Compound  Space group  System  Method  Remark  Result  experimental value
Bi2MgO4  C2/m, No. 12  In_Bi  the study of a defect in HSE06 (with r2SCAN's lattice and size correction)  -  depth of the defect donor level from the conduction band edge (HSE06 hybrid functional) 2.78 eV; HSE06 defect acceptor level above the VBM 2.94 eV; deepest defect level from the nearest band edge (HSE06) 0.53 eV  -
ScZrC2  R-3m  (10-14) surface  DFT (r2SCAN)  on (10−14), with the saddle 0.44 eV below the gas  energy barrier for dissociating gaseous H2O on the surface (r²SCAN) 0.00 eV  -
YTh5  Cmmm, No. 65  (131) face  RPBE  -  RPBE-calculated oxygen adsorption energy ΔE_O* -3.02 eV; CO adsorption energy (RPBE) -2.12 eV; RPBE-calculated ΔE_ads(O) − ΔE_ads(CO) -0.90 eV  -
ordered Cd0.2Zn0.8Te0.8Se0.2  Imm2, No. 44  Bi_Zn  the study of a defect in HSE06 (with r2SCAN+rVV10's lattice and size correction)  -  depth of the defect donor level from the conduction band edge (HSE06 hybrid functional) 0.50 eV; HSE06 defect acceptor level above the VBM 1.84 eV; deepest defect level from the nearest band edge (HSE06) 0.50 eV  -
Mg3MoN4  Pmn21  -  the study of doping limits (r2SCAN+rVV10, against HSE06's band edges)  -  n-type doping limit below the conduction band minimum 0.04 eV; p-type Fermi-level pinning energy above the valence-band maximum 1.07 eV; higher of the two doping limits, each measured into the gap from its band edge 1.07 eV  -
gamma-Y2Si2O7  P21/c  -  DFT (r2SCAN)  -  atomic volume 13 Å³ per atom  Y2Si2O7 (C2/m): volume = 12.91 Å³/atom (100 K, diffraction)
CuSi2P3  Cc  -  DFT (r2SCAN)  -  flatness of the Wulff construction 1.04  -
Hf5O2  C2/c, No. 15  (22-1) face  r2SCAN+rVV10  -  work function φ 3.9 eV  -
Sc3Mn4Ge4  Immm  (015) surface  DFT (r2SCAN)  -  work function φ 3.9 eV  -
inverse spinel MgGa2O4  Imma  (001) surface  DFT (r2SCAN)  may be polar  γ_surf 2.1 J m-2  -
Mg2Ga2S5  P-3m1, No. 164  -  DD-RSH-CAM with spin-orbit coupling  -  theoretical Eg^dir − Eg (DD-RSH-CAM) 0.00 eV  -
Fe3Zn  Fm-3m, No. 225  -  DFT (r2SCAN)  -  highest magnetic moment on any atom 2.89 μB; net magnetization 1.90 T; magnitude of the spin polarisation of the Fermi-level density of states 18 %; magnetic energy difference ΔE = E_other − EFM (lowest-energy other order) 124 meV per magnetic atom  -
CsTi2OSe2  P4/mmm, No. 123  -  DFT (r2SCAN)  -  incompressibility 52 GPa  -
BaIrAs  P213  -  r2SCAN+rVV10  -  E_form of the lowest-energy stoichiometric antisite pair 2.16 eV  -
AuCd-type MoIr  -  isolated Si impurity  DFT (r2SCAN)  -  E_sol(Si) -0.60 eV; dissolution energy of silicon at saturation 0.52 eV; Si impurity relaxation volume Ω_rel -1.1 Å³  -
ScFe6Sn6  P6/mmm, No. 191  -  DFT (r2SCAN)  -  magnetization M 0.0 μ_B/atom  -
Ti7SnNb8Sb8O48  P1, No. 1  (011) face  DFT (r2SCAN)  -  γ_surf 0.9 J m-2  -
Cd3Al2Ge3O12  Ia-3d  -  G0W0@r2SCAN (with r2SCAN's spin-orbit coupling added)  -  theoretical lowest direct energy gap at the G0W0 level including spin–orbit interaction 5.03 eV; lowest direct bandgap relative to the fundamental bandgap (one-shot GW with spin-orbit interaction) 0.10 eV  -
T1-Mo5Si3  -  (301) face  DFT-PBEsol  -  work function φ 4.5 eV  -
BaMg2Au3  P6/mmm, No. 191  (11-21) face  DFT (r2SCAN)  -  work function φ 3.1 eV  -
WPd7  Fm-3m, No. 225  -  DFT (r2SCAN)  -  E_f 0.0 eV atom⁻¹  -
ordered Hf0.5Ti2.5C2  C2/m, No. 12  (100) face  DFT-PBEsol  -  work function φ 3.7 eV  -
chalcopyrite AgAlS2  -  -  the study of doping limits (r2SCAN, against HSE06's band edges)  -  n-type doping limit below the conduction band minimum 1.14 eV; p-type Fermi-level pinning energy above the valence-band maximum -0.04 eV; lesser of the p-type doping limit above EV and the n-type doping limit below EC -0.04 eV  -
D019 Ti3Sn  -  NM calculation  DFT (r2SCAN)  -  atomic volume 18 Å³ per atom  -